DFT results

With PET-OMAD-S (machine-learned potential), we obtain for the (10-10) surface of wurtzite AlSb (15.0 Å thin film) a surface energy per unit area of 0.54 J m⁻².
With PBEsol, we obtain for the (10-10) surface of hexagonal InAlO3 (P63/mmc) (8.5 Å thin film) a conduction band minimum below the vacuum level of 4.37 eV.
With LDA, we obtain for an isolated sheet of 2H-VS2 (1-layer slab) a total magnetic moment per atom of 0.24 Bohr magnetons per atom.
With PBEsol, we obtain for a neutral Sc interstitial in ScIn3N4 (Pm-3m) (32-atom cell) a displacement d_max of the most displaced host atom of 2.070 Å.
With HSE06@PBE, we obtain for the (010) surface of scotlandite (PbSO3) (5.3 Å thin film) a theoretical band gap of 4.39 eV.
With PBE, we obtain for the (10-10) surface of rhombohedral ordered Hf0.5Zr0.5C (R-3m) (5.7 Å thin film) an electron work function of 3.90 eV.
With HSE06@PBE, we obtain for the (10-10) surface of hexagonal MgS (P63mc) (7.0 Å thin film) a theoretical direct band gap of 3.872 eV.
Calculations on a neutral vacant lead site in tetragonal ordered PbZr0.5Ti0.5O3 (P4mm) (vs. pure elements, 30 atoms/cell) with AM05 (remark: doubtful: it includes the strain energy of another functional's geometry) yield a defect formation energy of 4.09 eV.
With PBEsol, we obtain for a neutral vacant nitrogen site (next to 2 Mo, 3 Ta and 1 W) in orthorhombic TaWMoN3 (Pmn21) (simulation box of 24 atoms) a density of states within about 0.4 eV of the Fermi energy of 0.398 states/eV per atom.
With PBE, we obtain for TaNbO5 (Pm) a theoretical maximum gap around the Fermi energy of 1.640 eV and a theoretical ε(lowest unoccupied) − ε(highest occupied) of 1.640 eV.
With HSE06, we obtain for an isolated sheet of α-SnSe (Pnma) (number of layers: 4) a theoretical direct band gap of 1.351 eV. Experiment gives bulk SnSe (orthorhombic (GeS-type, Pnma)) a smallest direct gap of 1.07 eV (single crystal, 20 K, photoreflectance).
With PBE, we obtain for the (100) surface of LiFeAs (P4/nmm) (5.7 Å film) a surface energy per unit area of 1.12 J m⁻².
With LDA, we obtain for the (11-20) surface of rhombohedral ScAlO3 (R3c) (5.0 Å thin film) an IP of 6.85 eV.
Calculations on orthorhombic PbBiFeTiO6 (Imm2) with PBEsol yield a total magnetic moment per atom of 0.50 Bohr magnetons per atom.
Calculations on an isolated sheet of trigonal In2GaSeS3 (P3m1) (number of layers: 2) with PBEsol+D3(BJ) (remark: doubtful) yield an electron work function of 3.69 eV.
With PBE+D3(BJ), we obtain for the (11-20) surface of trigonal In3PAs2 (P3m1) (4.3 Å thin film) a conduction band minimum below the vacuum level of 3.42 eV.
Calculations on orthorhombic ordered Co2Hf0.5Zr0.5Si2 (Cmmm) with PBEsol yield a formation enthalpy of -0.87 eV atom⁻¹.
Calculations on the (100) surface of orthorhombic Fe2Co (Fmmm) (4.2 Å thin film) with EAM (force field) yield a surface energy per unit area of 1.90 J m⁻².
Calculations on substitutional nitrogen on the carbon site in trigonal Sn2CSi (P3m1) (25% N doping) with PBE yield an a of 3.940 Å, a cell length c of 6.557 Å, a ⟨d⟩ from the doped site to its 4 NNs of 2.335 Å and a relative change in volume per atom of 0.675 %.
Calculations on the (110) surface of orthorhombic ordered Sn0.5Ge0.5S0.5Se0.5 (Pmc21) (5.8 Å thin film) with PBE yield a conduction band minimum below the vacuum level of 3.46 eV.
Calculations on cubic Na4Cl3F (Pm-3m) with PBEsol (remark: doubtful: the cell and its end members may not have kept one structure) yield an E_mix (ref. NaF and NaCl, both Fm-3m) of 80.49 meV/atom.
With revTPSS, we obtain for substitutional bismuth on the tin site (next to 6 S) in monoclinic TiSn3S7Se (Cm) (substitution level 1/6) (remark: doubtful: it includes the strain energy of another functional's geometry) a substitutional energy of 1.15 eV.
With PET-MAD-S 1.6 (machine-learned potential), we obtain for monoclinic Ta3W3C5 (Cm) a Debye temperature from elastic wave velocities of 461.1 K.
With PBE, we obtain for a thin film exposing the (101) face of CaFe2P2 (≈7 Å thick, P → As substitution at the outermost P sites) a nearest-neighbor distance averaged over all atoms of 2.357 Å, a vertical height h between the lowest and highest atoms of 6.575 Å and a d_NN between a substituted site and the rest of the film of 2.284 Å.